Calculated properties

When CoNi₂Ge₄ (space group C2/m) is calculated with PBEsol, the density of states within about 0.2 eV of the Fermi level is 0.367 states/eV per atom.
We ran PBEsol on Al₄InGaP₄As₂ (space group Cm) (+3% uniaxial strain along [001]) and found that its volume is 22.3 Å³ per atom.
When ZnPo (space group P63mc) (+3% biaxial strain in the (0001) plane, other dimensions held) is calculated with HSE06, the calculated band gap is 0.24 eV.
When Ti₈NiCd₃ (space group P4/mmm) is calculated with PET-OMat-S (machine-learned potential), the elastic constant C44 is 66.26 GPa, the Poisson's ratio (Hill average) is 0.316, the longitudinal speed of sound in a polycrystal is 4.818 km/s, the transverse speed of sound in a polycrystal is 2.502 km/s and the elastic Debye temperature is 320.6 K.
We ran SOGGA on NbPt₃ (space group Pm3̄m) (+1.5% uniaxial strain along [001]) and found that its volume is 15.3 Å³ per atom. Experimentally, unstrained NbPt3 (P21/m) has a volume of 15.35 Å³/atom (diffraction).
We ran TM on C₁₂H₃₂N₂O₉ (space group C2) and found that its calculated band gap is 4.67 eV.
We ran HLE17 on YAB (YAl₃B₄O₁₂) and found that its calculated band gap is 6.19 eV. Experimentally, YAl3B4O12 (R32) has an optical gap of 7.29 eV (vacuum-ultraviolet transmission cutoff).
We ran PBEsol+SOC on FeCoPt (space group P6₃/mmc) (at 1.5 GPa) and found that its density of states within about 0.2 eV of the Fermi level is 0.545 states/eV per atom, its largest spin moment on one atom is 2.755 μB and its largest orbital moment on one atom, in size is 0.093 μB.
When MgLa₄Ag₂Zn (space group R3̄m) (+1% uniaxial strain along [0001], other dimensions held) is calculated with PBEsol, the density of states within about 0.2 eV of the Fermi level is 1.135 states/eV per atom, the energy relative to the unstrained cell is 0.696 meV/atom and the uniaxial stress, positive in tension is 0.836 GPa.
We ran HSE06 on AgC₅N₆H₃ (space group P2₁/c) (+2.4% uniaxial strain along [001], other dimensions held) and found that its calculated smallest direct gap is 3.220 eV.
When Ca₄N₂Se (space group Cmcm) (at 20 GPa) is calculated with r2SCAN, the calculated band gap is 1.23 eV.
We ran PBEsol on CrB-type ScSi (space group Cmcm) (+3% biaxial strain in the (100) plane) and found that its density of states within about 0.2 eV of the Fermi level is 0.596 states/eV per atom, its mean Fermi velocity is 3.929 10⁵ m/s, its energy relative to the unstrained cell is 20.79 meV/atom and its mean in-plane stress, positive in tension is 5.811 GPa.
We ran r2SCAN+SOC on Mo3Ru3AgAl (space group Pmm2) and found that its volume is 14.9 Å³ per atom.
When As (space group R3̄m) is calculated with r2SCAN+D3(BJ), the volume is 29.0 Å³ per atom. In the lab, As (Cmce) shows a volume of 22.13 Å³/atom (diffraction).
We ran rev-vdW-DF2 on HfTe₂ (space group P6₃mc) (-1.6% biaxial strain in the (0001) plane) and found that its density of states within about 0.2 eV of the Fermi level is 0.316 states/eV per atom, its energy relative to the unstrained cell is 3.488 meV/atom and its mean in-plane stress, positive in tension is -1.264 GPa.
When Na₃Li₃Zn₂NiO₆ (space group P31m) is calculated with r2SCAN, the formation energy is -1.63 eV per atom.